Calculated properties

NbTa2P3 [#156] by r2SCAN => volume 19.7 Å³/atom
Mg5S3SeTe [#44] by PBEsol => volume 25.1 Å³/atom
SnAg2Au [#187] by SevenNet-l3i5 (machine-learned potential) => volume 22.6 Å³/atom
Cs2TlInBr6 [Fm-3m], at 1.5 GPa by PBE => volume 37.8 Å³/atom
Nb2HfN3 [#139] by PBEsol => volume 10.9 Å³/atom
MgCd2TeO6 [Fm-3m] by LAK => volume 11.9 Å³/atom
lithium scandium tetrafluoride (LiScF4) [#166], at 3 GPa by PET-MAD-S 1.6 (machine-learned potential) => volume 10.5 Å³/atom
AlGa2LuO6 [#146] by PBEsol => volume 10.3 Å³/atom
Pd2Co5Ni [#156], +3% biaxial strain in the (0001) plane by MACE-MPA-0 (machine-learned potential) => volume 12.7 Å³/atom
CuHgAs [#129], at 6 GPa by PET-MAD-S 1.6 (machine-learned potential) => volume 17.3 Å³/atom
Sn2Pb3S2Se3 [#166], +2% biaxial strain in the (10-10) plane by PET-MAD-S 1.6 (machine-learned potential) => volume 28.1 Å³/atom
rock-salt CdTe [Fm-3m] by LDA => volume 26.6 Å³/atom [expt.: CdTe (F-43m): volume = 34.01 Å³/atom (diffraction)]
V3HfSi8 [#38], +0.75% uniaxial strain along [001] by rSCAN => volume 13.9 Å³/atom
magnesium germanium nitride (MgGeN2) [#156] by MACE-MPA-0 (machine-learned potential) => volume 12.5 Å³/atom
Ta3Mo2CrN6 [C2/m], -2.25% biaxial strain in the (001) plane by PBE => volume 9.9 Å³/atom
ZrVC2 [#123] by r2SCAN => volume 11.1 Å³/atom